Computed values

MACE-MPA-0 (machine-learned potential) predicts that B2Al8P2Sb7As in Pm, monoclinic has a mean atomic volume of 24.8 Å³ per atom.

GGA-PBEsol gives HfTi2SiC4 in P3m1, trigonal a mean atomic volume of 12.8 Å³ per atom.

r2SCAN meta-GGA gives W3CoNiAl3 in P-62c, hexagonal a mean atomic volume of 14.4 Å³ per atom.

GGA-PBEsol gives Ir5RhCo10 in C222, orthorhombic a mean atomic volume of 11.7 Å³ per atom.

SOGGA predicts that Mg4Sc6HfZr in I4/mmm, tetragonal has a mean atomic volume of 22.8 Å³ per atom.

In the lab, InBO3 (R-3c) shows a volume of 10.36 Å³/atom (296 K, diffraction). MACE-MPA-0 (machine-learned potential) gives calcite-type indium borate in R-3c, rhombohedral a mean atomic volume of 10.9 Å³ per atom.

SevenNet-0 (machine-learned potential) gives Th2Ge in I4/mcm, tetragonal a mean atomic volume of 28.0 Å³ per atom.

HSE06 hybrid DFT predicts that YNi4SnAl2 in C2/m, monoclinic has a mean atomic volume of 15.4 Å³ per atom.

Measurements on Rb2CuTaS4 (Fddd) find a volume of 28.19 Å³/atom (diffraction). GGA-PBEsol predicts that Rb2CuTaS4 in Fddd, orthorhombic has a mean atomic volume of 27.4 Å³ per atom.

GGA-PBEsol gives Mn2Co4AlSi in C2/m, monoclinic a mean atomic volume of 10.9 Å³ per atom.

rVV10 predicts that ordered Hf0.75Zr0.25Se3 in Cm, monoclinic has a mean atomic volume of 24.5 Å³ per atom.

HSE06+D3 gives W2MoSe2S2Te2 in Cm, monoclinic a mean atomic volume of 20.9 Å³ per atom.

r2SCAN meta-GGA gives Cu2RhTi2Al in I4/mmm a mean atomic volume of 13.9 Å³ per atom.

HSE06 hybrid DFT gives Na2Sb2Se3S in Pm, monoclinic a mean atomic volume of 25.2 Å³ per atom.

HSE06 hybrid DFT gives Sr5V4O15 in P-3m1, trigonal a mean atomic volume of 11.8 Å³ per atom.

HISS predicts that Sr2FeRuO6 in Fm-3m has a mean atomic volume of 11.9 Å³ per atom.